* Cs2RbPF6 (Fm-3m, #225): DFT-PBEsol wavenumber of the lowest-lying optical phonon at the Brillouin zone centre (negative if imaginary) -156.1 cm⁻¹, relative permittivity εr (electronic contribution, averaged over directions) 2.589, n_avg (long-wavelength limit, mean over directions) 1.609, birefringence Δn (ne − no) 0.000
* Ti2Ru3RhAl2 (I-4m2, #119): DFT-PBEsol volume 13.6 Å³/atom
* GaTaO4 (gallium orthotantalate) (Cmmm, #65), under uniaxial strain of +2% in the [010] direction: DD-RSH-CAM calculated band gap Eg 4.64 eV; vs experiment: unstrained GaTaO4 (P2/c): band gap = 4.61 eV (powder, diffuse reflectance)
* Au6AgPd (Cmmm, #65), lattice parameters set to Au6LiAg values: DFT-HSE06 calculated band gap Eg 0.00 eV
* TiTaPtAl3 (Amm2, #38): DFT (LDA) average DOS within approximately ±0.2 eV of the Fermi level 0.464 states/eV per atom
* Cs2AuInH6 (Cm, #8): DD-RSH-CAM calculated band gap Eg 5.69 eV
* Pd2InAl (P4/mmm, #123): DFT-PBEsol volume 15.6 Å³/atom
* Cd2HgZnSe4 (P-4m2, #115): DFT-PBEsol wavenumber of the lowest-lying optical phonon at the Brillouin zone centre (negative if imaginary) 21.79 cm⁻¹, average lattice thermal conductivity at 300 K 1.581 W/m-K, κL perpendicular to c at 300 K 1.781 W/m-K, c-axis κ_lat at 300 K 1.182 W/m-K, average κL at 300 K (isotopically pure) 1.597 W/m-K
* HfSnSSe3 (P3m1, #156): optB88-vdW calculated band gap Eg 0.26 eV
* Hf4Ta3WSi4 (I-42m, #121): PET-OMat-S (machine-learned potential) volume 17.7 Å³/atom
* Li2CdGeSe2Te2 (C2, #5): TPSS volume 28.2 Å³/atom
* O (P42/mnm), at 1.5 GPa: rVV10 (remark: doubtful: two programs disagree under rVV10) volume 14.5 Å³/atom